Simulation summary

| formula | space group | system | measured | theory | remark | result |
|---|---|---|---|---|---|---|
| B2 CoFe(110) surface | - | 5.9 Å film | - | LDA | - | density of states within about 0.2 eV of the Fermi energy 0.767 states/eV per atom; highest spin magnetic moment among all atomic sites 2.865 μB |
| Cd3HgS2Se2 | Cm | (010) surface, 4.3 Å film | - | PBE+D3 | - | CBM depth below vacuum 3.88 eV |
| ordered Ba0.5Sr0.5Hf0.5Ti0.5O3 | No. 216 | - | - | TPSS | - | calculated bandgap 2.49 eV |
| GaAl2N3 | No. 186 | Ge_Al center (site 2 of 2), 1 in 16 | GaAl2N3 (alloy, P63mc): band gap = 4.87 eV (film, optical transmittance and reflectance) | GGA-PBE | - | calculated largest eigenvalue gap in the neighborhood of the Fermi level 2.545 eV; calculated gap between the highest occupied and lowest unoccupied levels 0.000 eV |
| ordered W0.5Mo0.5(010) surface | No. 65 | 11.1 Å film | - | rev-vdW-DF2 | - | vacuum work function 4.83 eV |
| GeSi4 | C2/m | Al substituting for Ge, 1 in 6 | - | GGA-PBE | - | a-axis lattice constant 6.760 angstrom; b-axis length 3.906 angstrom; c 16.19 angstrom; mean distance between the dopant and its 4 nearest neighbours 2.448 angstrom; atomic volume change ΔΩ/Ω_0 0.219 % |
| PtCoO2 | R-3m | - | - | GGA-PBEsol | - | volume per atom 10.1 Å^3/atom |
| rocksalt zirconium nitride | No. 225 | V_Zr× center, 54-atom cell | - | GGA-PBEsol | - | mean radial shift ⟨Δr⟩ of the defect's first neighbours (negative if inward) 0.081 angstrom; largest displacement of a host atom 0.081 angstrom |
| Cs2GeCS | P-6m2 | (11-20) surface, 5.3 Å film | - | GGA-PBEsol | - | vacuum work function 3.69 eV |
| Ge2N2O | Imm2 | (110) surface, 8.8 Å film | - | PBEsol+D3 | - | calculated lowest direct band-gap energy E_dir 2.067 eV |
| TiSiN2O | P1 | neutral N vacancy (next to 1 Si and 2 Ti), 30-atom cell, from the pure elements | - | MACE-MPA-0 (machine-learned potential) | - | formation enthalpy 3.26 eV |
| CuAlTe2 | P-3m1 | neutral Te-on-Cu antisite, 36-atom cell | - | GGA-PBEsol | - | mean radial shift ⟨Δr⟩ of the defect's first neighbours (negative if inward) 0.174 angstrom; largest displacement of a host atom 0.232 angstrom |
| BiTeCl (bismuth tellurochloride) | No. 186 | - | band gap = 0.7 eV (polar hexagonal layered, optical spectroscopy) | HSEsol | - | calculated bandgap 1.66 eV |
| NaZnAs | No. 129 | V_Zn× center, 24-atom cell | - | GGA-PBEsol | doubtful | net spin magnetisation per cell 0.201 μB; highest spin magnetic moment among all atomic sites 0.019 μB |
| Ag (silver) | - | (111)-oriented slab, about 10 Å thick, with Au for the outermost Ag | - | r²SCAN | doubtful | density of states within about 0.2 eV of the Fermi energy 0.275 states/eV per atom |
| InBP2(11-20) surface | No. 160 | 7.3 Å film | - | PBE+D3(BJ) | doubtful: it includes the strain energy of another functional's geometry | surface energy σ 0.38 J/m2 |
| NbW3B4 | No. 38 | C_B center (site 3 of 3), 1 in 12 | - | GGA-PBE | - | density of states within about 0.4 eV of the Fermi energy 0.384 states/eV per atom |
| ordered Sn0.25Ge0.75S | - | two-dimensional structure | - | HSE06 | doubtful: it includes the strain energy of another functional's geometry | mixing energy relative to isostructural GeS and SnS sheets 6.179 meV atom⁻¹ |
| MgCdZnO3 | No. 156 | V_O× center (next to 1 Mg and 3 Zn), 24-atom cell, from the pure elements | - | MACE-MPA-0+D3(BJ) (machine-learned potential) | - | formation enthalpy 5.01 eV |
| hexagonal diamond silicon(0001) surface | No. 194 | 9.5 Å film, hydrogen-capped | - | GGA-PBE | - | centre-to-centre vertical distance between the film's highest and lowest atoms other than hydrogen 7.099 angstrom; smallest separation between two non-hydrogen atoms 2.353 angstrom |
| ordered Al0.5Ga0.5P0.75As0.25 | No. 8 | - | - | GGA-PBEsol | - | orientationally averaged electronic relative permittivity ε_r,∞ 9.834; polarization-averaged long-wavelength refractive index 3.136 |
| Y2Sc3N5 | No. 71 | - | - | optB88-vdW | doubtful: so small a gap may close between the k-points | calculated bandgap 0.03 eV |
| MgO | Fm-3m | P substituting for O, 1 in 16 | - | GGA-PBEsol | - | net spin magnetisation per cell 0.999 μB; highest spin magnetic moment among all atomic sites 0.292 μB |
| ordered Ta0.5Nb1.5O5 | No. 6 | - | - | r2SCAN+D3(BJ) | doubtful: it includes the strain energy of another functional's geometry | ΔH_f -2.92 eV atom⁻¹ |